First-principles data

r2SCAN+rVV10 gives tetragonal ZrCd (No. 129) a cell volume per atom of 21.5 Å^3/atom.
DFT-PBEsol predicts that LaYZn2In2 (P-3m1) has a cell volume per atom of 23.4 Å^3/atom.
Experimentally, MoO2 (P42/mnm) has a volume of 11.02 Å³/atom (diffraction). DFT-r2SCAN predicts that rutile MoO2 (No. 136) has a cell volume per atom of 11.4 Å^3/atom.
PET-OMat-S (machine-learned potential) predicts that cementite-type Cr3C has a cell volume per atom of 9.7 Å^3/atom.